Calculated properties

Within DFT-PBEsol, Pb substituting for In (site 2 of 4) in In2GaAlN4 (space group P3m1) (1 in 12) (remark: doubtful) is found to have a M_tot per cell of 0.125 Bohr magnetons and a max. atomic spin moment m_s of 0.028 Bohr magnetons.

Within GFN1-xTB (tight binding), monoclinic Ga3Al3As4P2 (space group Cm) is found to have a bulk modulus B_0 of 64 GPa.

Within DFT-r2SCAN, substitutional Cd (CdIn) in tetragonal In (space group I4/mmm) (1 in 27) is found to have a substitution energy E_sub of 0.1 eV.

The (11-20) face of trigonal Bi2AlGa (space group P3m1) (4.5 Å film) was studied in DFT-PBEsol, where its ionization potential (IP) equals 4.8 eV.

Within DFT-PBE, the (010) face of monoclinic In2ScYN4 (space group C2/m) (5.0 Å film) is found to have a specific surface energy of 2.0 J/m^2.

trigonal Ga3AsSb2 (space group P3m1) was studied in DFT (LDA), where its average DOS within approximately ±0.4 eV of the Fermi level equals 0.064 states/eV per atom.

Within PBE+D3(BJ), monoclinic SnZrS4 (space group C2/m) is found to have an average DOS within approximately ±0.2 eV of the Fermi level of 0.089 states/eV per atom.

tetragonal TiZrSr2O6 (space group I4/m) was studied in DFT-PBEsol, where its atomic volume equals 13 A^3/atom.

monoclinic NiAl (space group C2/m) was studied in MEAM (force field), where its atomic volume equals 12 A^3/atom. As measured, NiAl (Pm-3m) has a volume of 11.96 Å³/atom (diffraction).

Within DFT-PBEsol, O-site N (NO) in beta-BeO (12.5% N) is found to have a lattice parameter a of 4.626 Å, a unit-cell parameter c of 2.721 Å, a mean dopant–neighbour distance over the 4 closest atoms of 1.699 Å and a per-atom volume change ΔV/V_0 of 1.642 %.

A sheet of Sc2BiSbTe6 was studied in DFT-HSE06 (remark: doubtful), where its electron affinity χ equals 4.1 eV.

The (110) face of zinc-blende CdS (space group F-43m) (6.2 Å film) was studied in PW91 (remark: doubtful: it includes the strain energy of another functional's geometry), where its specific surface energy equals 0.4 J/m^2.

A (001) film of SiO2 (about 9 Å thick, with Se for the outermost O) was studied in HSEsol, where its calculated direct gap E_g,dir equals 3.549 eV.

The (001) face of monoclinic GeSiO4 (space group P21) (14.0 Å film) was studied in HSE06@PBE, where its calculated energy band gap equals 4.6 eV.

Within DFT-r2SCAN, the (110) face of tetragonal NaRbF2 (space group P4/mmm) (7.9 Å film) is found to have an ionization potential (IP) of 5.8 eV.

The (001) face of cubic NaH (space group Fm-3m) (16.8 Å film) was studied in HSE06@PBE, where its calculated direct gap E_g,dir equals 4.699 eV.

Within PET-MAD-S 1.6 (machine-learned potential), monoclinic WHfO4 (space group P21) is found to have a VRH shear modulus G of 87.28 GPa, a VRH-averaged elastic modulus E of 228.8 GPa, a Poisson's ratio (Voigt–Reuss–Hill average) of 0.311, a longitudinal wave speed c_L in a polycrystal of 5.413 km/s, a S-wave velocity of the polycrystalline material of 2.835 km/s and a Debye temperature derived from elastic moduli of 426.3 K.

Within DFT-PBEsol, Pb2ZrTiO6 (space group R3m) is found to have a one-third of the trace of the high-frequency dielectric tensor of 6.916, a n_avg (long-wavelength limit, mean over directions) of 2.630 and a birefringence Δn (n_e − n_o) of -0.094. In the lab, PbZr0.5Ti0.5O3 (alloy, P4mm) shows a refractive index of 2.54 (film, ellipsometry at 633 nm). In the lab, PbZr0.5Ti0.5O3 (perovskite, P4mm) shows an electronic permittivity of 5.64 (film, spectroscopic ellipsometry).

Within SCAN, Ga3AlP3Sb (space group Pmm2) is found to have a harmonic mean of the directional hole effective masses of 0.203 m_e.

Within DFT-r2SCAN, Sn-site As (AsSn) in MgAgAs-type SnAuSc (1 in 8) (remark: doubtful: it includes the strain energy of another functional's geometry) is found to have a substitution energy E_sub of 0.7 eV.

Within DFT-r2SCAN, a neutral Se interstitial (Se(i)) in hexagonal Li2CSe3 (space group P63/mcm) (36-atom cell, from the pure elements) (remark: doubtful: it includes the strain energy of another functional's geometry) is found to have a formation enthalpy of 1.0 eV.

LaY (space group P3m1) was studied in DFT-PBE, where its bulk modulus B_0 equals 32 GPa.

The (10-11) face of trigonal Cd2BaSb2 (space group P-3m1) (11.0 Å film) was studied in DFT-PBEsol, where its average nearest-neighbor distance ⟨d_NN⟩ equals 2.930 Å, its separation of the film's two opposite outermost atomic planes equals 7.956 Å and its min. internuclear distance equals 2.752 Å.

Within DFT-PBE, the (11-20) face of rhombohedral Zr4CN3 (space group R-3m) (4.9 Å film) is found to have an average nearest-neighbor distance ⟨d_NN⟩ of 2.218 Å, a separation of the film's two opposite outermost atomic planes of 3.341 Å and a min. internuclear distance of 2.166 Å.

The (100) face of tetragonal Cu2SrSb2 (space group P4/nmm) (4.5 Å film) was studied in DFT-PBEsol, where its specific surface energy equals 0.7 J/m^2.

Within r²SCAN+SOC, Na-site K (KNa) in cubic Th3Na (space group Pm-3m) (1 in 8) is found to have an average DOS within approximately ±0.4 eV of the Fermi level of 1.311 states/eV per atom.

Within DFT-PBEsol, the (11-20) face of rhombohedral ScGaN2 (space group R3m) (6.6 Å film) is found to have an ionization potential (IP) of 4.3 eV.

The (11-20) face of rhombohedral Al5P4As (space group R3m) (3.9 Å film) was studied in PET-OMat-S (machine-learned potential), where its specific surface energy equals 0.7 J/m^2.

Within DFT (LDA), orthorhombic MnLaSi2 (space group Cmcm) (remark: doubtful: it includes the strain energy of another functional's geometry) is found to have a heat of formation of -0.6 eV per atom.

The (010) face of orthorhombic NiTiGe2 (space group Pmn21) (11.5 Å film) was studied in DFT-PBEsol, where its specific surface energy equals 1.3 J/m^2.

Cu substituting for Au in AuGaAl (space group R-3m) (1 in 8) was studied in DFT-PBEsol, where its average DOS within approximately ±0.4 eV of the Fermi level equals 0.282 states/eV per atom.

Within DFT (LDA), tetragonal MnTiSr2O6 (space group P4/mmm) (remark: not the ground state; doubtful) is found to have an average DOS within approximately ±0.4 eV of the Fermi level of 0.139 states/eV per atom and a spin polarization near E_F of 72.34 %.